First-principles data

GW (G0W0 from PBE) predicts that LaOI (P4/nmm) (remark: doubtful) has a calculated energy gap of 6.1 eV. Measurements on LaOI (P4/nmm) find an optical gap of 4.82 eV (powder, diffuse reflectance edge).
GGA-PBE gives zinc metastannate (ZnSnO3) (R32) (-1.2% biaxial strain in the (0001) plane) a hole conductivity effective mass (directional harmonic mean) of 1.627 m_e, a ΔE vs. the undeformed cell of 3.527 meV per atom and a half-trace of the in-plane stress tensor (compression negative) of -3.768 GPa.
PBE+U gives Cr2OSe (R-3m) (on the lattice of Mn2OSe) a density of states within about 0.2 eV of the Fermi energy of 0.360 states/eV per atom, an average Fermi velocity of 3.070 10⁵ m/s, a degree of spin polarisation around E_F of 99.92 % and a maximum local spin moment of 3.856 Bohr magnetons.
GLLB-SC predicts that hafnium oxide (HfO2) (C2/m) (remark: doubtful) has a hole conductivity effective mass (directional harmonic mean) of 6.176 m_e.
r²SCAN predicts that Si2GeSn (P3m1) has a density of states within about 0.2 eV of the Fermi energy of 0.193 states/eV per atom.
PET-OMat-S (machine-learned potential) gives BaGa2As2 (P21/c) (+2.4% biaxial strain in the (001) plane, other dimensions held) a ΔE vs. the undeformed cell of 7.622 meV per atom and a half-trace of the in-plane stress tensor (compression negative) of 1.778 GPa.
PBE+D3(BJ) predicts that TiSn2S4Se2 (P-3m1) (+1.6% biaxial strain in the (0001) plane, other dimensions held) has a ΔE vs. the undeformed cell of 5.032 meV per atom and a half-trace of the in-plane stress tensor (compression negative) of 2.308 GPa.
GW (G0W0 from LDA) gives cubic ZrO2 (Fm-3m) (at 7.5 GPa) a calculated energy gap of 5.0 eV. Experiment gives ZrO2 (cubic fluorite, Fm-3m) at ambient pressure a band gap of 5.8 eV (indirect).